First-principles data

DFT-LDA run on NiCdAg3Se4 (space group P-43m, cubic), +1% strain applied along the [001] axis finished: net moment = 0.04 μB/atom
DFT (PBE) run on Pd11Ir4Mn5B (space group P4/mmm, tetragonal) finished: net moment = 0.93 μB/atom
PBE+U run on Fe2NaRb2F7 (space group I4/mmm, tetragonal) finished: net moment = 0.00 μB/atom
DFT (PBEsol) run on K2OsF5Br (space group I4mm) finished: net moment = 0.22 μB/atom
r2SCAN meta-GGA run on IrAu (space group Pm-3m) finished: net moment = 0.50 μB/atom
LDA+U run on H2NiO2 (space group P-3m1), +1.5% biaxial strain in the (0001) plane, other dimensions held finished: net moment = 0.40 μB/atom
DFT (PBE) run on L10 iron palladium (space group P4/mmm, tetragonal) finished: net moment = 1.63 μB/atom; vs observed: Fe0.5Pd0.5 (alloy, Fm-3m): saturation moment per atom 1.586 μB
DFT (PBEsol) run on VMgPCl (space group P4/mmm, tetragonal), -0.75% (001) biaxial strain finished: net moment = 0.00 μB/atom
DFT-LDA run on lacunar spinel AlMo4S8 (space group F-43m, cubic), biaxially strained by +1.5% in the (001) plane, cell otherwise fixed finished: net moment = 0.00 μB/atom
DFT (PBEsol) run on Co4NbTa (space group R-3m, rhombohedral), +3% (0001) biaxial strain finished: net moment = 0.22 μB/atom
SCAN run on Ni3Co3Ru2 (space group P4mm, tetragonal) finished: net moment = 1.39 μB/atom
r2SCAN meta-GGA run on CrCaGeO5 (space group C2/c, monoclinic) finished: net moment = 0.25 μB/atom
DFT (PBE) run on MnCdO2 (space group R-3m, rhombohedral), biaxially strained by +2.25% in the (0001) plane, cell otherwise fixed (remark: not the ground state) finished: net moment = 1.24 μB/atom
r2SCAN meta-GGA run on Ba2CaOsO6 (space group Fm-3m) finished: net moment = 0.20 μB/atom
DFT (PBE) run on AgMo2Te4 (space group Fd-3m, cubic), in the unit cell of Cr2AgTe4 finished: net moment = 0.59 μB/atom
DFT (PBEsol) run on V3ZrSi2Ge2 (space group Pm, monoclinic), in the unit cell of ZrTi3Si2Ge2 finished: net moment = 0.00 μB/atom